Formula & Space group & System & Theory & Volume [Å³ per atom] & experimental value \\
\hline
Cu2HgSiS4 & I-42m & - & PBEsol+D3 & 18.6 & - \\
Ba2ScAgO4 & P4/mmm & - & MACE-MPA-0 (machine-learned potential) & 18.4 & - \\
Sc4HfRu & P4/mmm & - & DFT (LDA) & 20.2 & - \\
Ca2ZnTe3 & P-3m1 & - & DFT-PBEsol & 28.3 & - \\
W3Si2Ge4 & C2 & - & DFT-PBEsol & 14.4 & - \\
In3N2P & P3m1 & [11-20] axis strained uniaxially by +2% & hybrid DFT (HSE06) & 18.6 & - \\
AgTlSe2 & R-3m & +2.4% biaxial strain parallel to (11-20) & DFT (r2SCAN) & 23.9 & unstrained AgTlSe2 (P-31m): volume = 28.01 Å³/atom (diffraction) \\
MgF2 & Pbcn & - & DFT (r2SCAN) & 10.6 & MgF2 (P42/mnm): volume = 10.73 Å³/atom (diffraction) \\